{"compound": "ZnAlLi₂", "space_group": "F-43m, cubic", "system": "periodic 1/1 multilayer", "method": "PET-MAD-S 1.6 (machine-learned potential)", "mean atomic volume [Å³/atom]": 14.7}
{"compound": "hcp Mg", "space_group": "P6₃/mmc, hexagonal", "method": "DFT (PBE)", "mean atomic volume [Å³/atom]": 22.8, "experiment": "volume 23.24 Å³/atom (diffraction)"}